Calculated properties

formula; symmetry; system; theory; remark; average volume per atom [Å3/atom]; expt.
FePI; Pmn21; +2% uniaxial strain along [010]; r2SCAN; -; 18.4; -
MnMoGe2; P21; -; PBE; -; 14.8; -
ordered W0.75Mo0.25Si2; C2/m; -; PET-MAD-S 1.6 (machine-learned potential); -; 13.3; -
AuInO2; R-3m; under uniaxial strain of -2% in the [11-20] direction; PBEsol; -; 14.5; -
PdNiSi; F-43m; -; LDA; -; 13.7; -
ordered Cd0.5Zn0.5Te; P-4m2; under uniaxial strain of -0.8% in the [001] direction; PBEsol+D3(BJ); -; 29.7; -
K4ZnAs2; C2221; -; PET-OMat-S (machine-learned potential); -; 34.8; K4ZnAs2 (R-3m): volume = 36.67 Å³/atom (293 K, diffraction)
NbVO4; Cmmm; -; MACE-MPA-0 (machine-learned potential); -; 11.6; -
α-GeSe; Pnma; under uniaxial strain of -1.5% in the [001] direction; LDA; doubtful: it relaxed to a cell whose proportions differ from the given one's by over 8%; 21.3; unstrained GeSe (Pnma): volume = 22.57 Å³/atom (diffraction)
Ag2HBr; P4/nmm; -; PBE; -; 19.8; -
Nb5N6; P63/mcm; (11-20) in-plane biaxial strain of -1%; PBEsol; -; 10.7; unstrained Nb5N6 (P63/mcm): volume = 11.02 Å³/atom (diffraction)
AlSc2N3; I4/mmm; -; PBE; -; 10.7; -